DFT results

compound; symmetry; system; method; remark; result; experiment
Al4 Fe3; C2/m; -; vdW-DF-C09; -; "density of states within about 0.4 eV of the Fermi level 0.636 states/eV per atom; spin polarisation near the Fermi level -31.94 %; largest spin moment on one atom 1.873 μB"; -
Al2 Ga1 In1 N4; P-42c; neutral aluminum vacancy (site 1 of 2), simulation box of 32 atoms; HSE06; -; "theoretical gap between filled and empty levels 0.663 eV; net spin moment of the cell 3 μB; largest spin moment on one atom 0.499 μB"; -
Al8 Cu4 Zr1; C2/m; gallium-on-aluminum substitution (12-fold site), 1-in-16 replacement; HSE06; -; density of states within about 0.4 eV of the Fermi level 0.279 states/eV per atom; -
Ge3 Si13; P1; neutral silicon vacancy (site 2 of 7), 32-site supercell, μ_Si at the Si-rich limit; PET-OMat-S (machine-learned potential); -; defect formation energy 3.16 eV; -
Al3 Cu2 Sr1; Cmcm; neutral strontium vacancy, 24-site supercell, all Δμ = 0 relative to the elemental phases; optB88-vdW; doubtful: it includes the strain energy of another functional's geometry; defect formation energy 2.04 eV; -
As2 Ni8 Sn1; P-1; (001) face, t_film = 6.0 Å; r2SCAN; -; "mean distance to the nearest neighbour 2.339 Å; distance between the film's outermost nuclei 4.214 Å; shortest distance between two atoms 2.287 Å"; -
Pt1 Sn6 Sr2; P-3m1; (10-10) face, t_film = 11.6 Å; r2SCAN; -; work function 3.17 eV; -
In2Al3BAs6; Cm; neutral Al-on-In antisite (site 2 of 2), 36-atom cell; LC-ωPBE; -; "theoretical widest gap near the Fermi level 5.429 eV; theoretical gap between filled and empty levels 5.429 eV"; -
Br2 H1 K1; P6₃/mmc; (11-20) face, t_film = 5.1 Å; MACE-MPA-0+D3(BJ) (machine-learned potential); doubtful; surface energy 0.18 J/m²; -
Mo2 Se8 Ti1 W1; Cm; sulfur-on-selenium substitution (site 4 of 8), 1-in-16 replacement; HSE06+D3(BJ); -; density of states within about 0.4 eV of the Fermi level 0.194 states/eV per atom; -
As3 La2 Pd4 Te1; P-4m2; bismuth-on-arsenic substitution (4-fold site), 8.33% Bi substitution; r2SCAN; -; density of states within about 0.4 eV of the Fermi level 0.440 states/eV per atom; -
N4 Nb2 Ta1 Ti1; P4mm; neutral nitrogen vacancy (next to 1 Nb, 1 Ta and 4 Ti), 32-site supercell, all Δμ = 0 relative to the elemental phases; HSE06; doubtful: it includes the strain energy of another functional's geometry; defect formation energy 2.37 eV; -
Cu1 Mn1 Pt3; Cmcm; (001) face, t_film = 5.8 Å; HSE06; not the ground state; work function 4.85 eV; -
SnGe3Si9C; Cm; -; LDA; doubtful: it includes the strain energy of another functional's geometry; energy of mixing from Ge4Si9C and Sn4Si9C in the Cm structure 9.641 meV/atom; -
As1 Cu2 Hf2 S7 Sc2; P1; pair in the close arrangement; r²SCAN+SOC; doubtful; interaction energy of the pair (negative for attraction) -0.918 eV; -
Se2 Sn1 Zn1; Pmn2₁; -; LDA; -; theoretical band gap 0.00 eV; -
Hf4VGa3; I4/mcm; (100) surface, 10.4 Å film; PBEsol; -; density of states within about 0.2 eV of the Fermi level 1.038 states/eV per atom; -
Br6 Cs2 Na1 Ti1; Fm-3m; -; LDA; -; "density of states within about 0.2 eV of the Fermi level 0.730 states/eV per atom; spin polarisation near the Fermi level 100 %; largest spin moment on one atom 0.980 μB"; -
C2 N5 V2 W5; P3m1; titanium-on-tungsten substitution (site 3 of 5), 6.67% Ti substitution; HSE06; -; density of states within about 0.4 eV of the Fermi level 0.251 states/eV per atom; -
Li2CaAg2P2; R-3m; (10-11) surface, 10.9 Å film; MS-B86bl; doubtful: it includes the strain energy of another functional's geometry; surface energy 0.89 J/m²; -
ilmenite-type CaSnO₃; -; -; HSE06; -; "lattice constant a 5.492 Å; lattice constant c 15.33 Å"; a = 5.487, c = 15.287 Å (diffraction)
Se3 Sn2; R-3m; free-standing 2D crystal, 3 ML; rVV10; -; work function 5.33 eV; -
Al2 C1 S1; P-4m2; phosphorus-on-carbon substitution, 1-in-8 replacement; PBEsol; doubtful; substitution energy -0.94 eV; -
Co1 Cr1 Ti2; Fm-3m; (110) face, t_film = 4.2 Å; PBEsol; -; "density of states within about 0.2 eV of the Fermi level 1.411 states/eV per atom; spin polarisation near the Fermi level -32.32 %; largest spin moment on one atom 2.238 μB"; -
Cu3AgHf2P4; Cm; -; AM05; doubtful: it includes the strain energy of another functional's geometry; energy of mixing from Cu2HfP2 and Ag2HfP2 in the P-3m1 structure 31.28 meV/atom; -
S1 Se4 Sn5; I4/mmm; (100) face, t_film = 8.4 Å; LDA; -; ionization potential 4.69 eV; -
MgTlF3; Pm-3m; neutral Tl interstitial, 40-atom cell; r2SCAN; -; largest shift of a host atom 0.646 Å; -
Co1 Fe1 Ni1; P4/mmm; (110) face, t_film = 3.5 Å; r2SCAN; -; work function 4.68 eV; -
As3 Pd4 Sr2; I-4m2; (100) face, t_film = 4.3 Å; PBEsol; -; work function 3.80 eV; -
Cd1 Pb4 S3 Se2; R3m; -; HISS; -; theoretical smallest direct gap 1.153 eV; -
Cs3 I5 Mn1; I4/mcm; neutral cesium vacancy (11-fold site), 36-site supercell, all Δμ = 0 relative to the elemental phases; r2SCAN; -; defect formation energy 4.45 eV; -
Al1 K1 S2; C2; -; HSE06; -; "theoretical widest gap near the Fermi level 4.382 eV; theoretical gap between filled and empty levels 4.382 eV"; -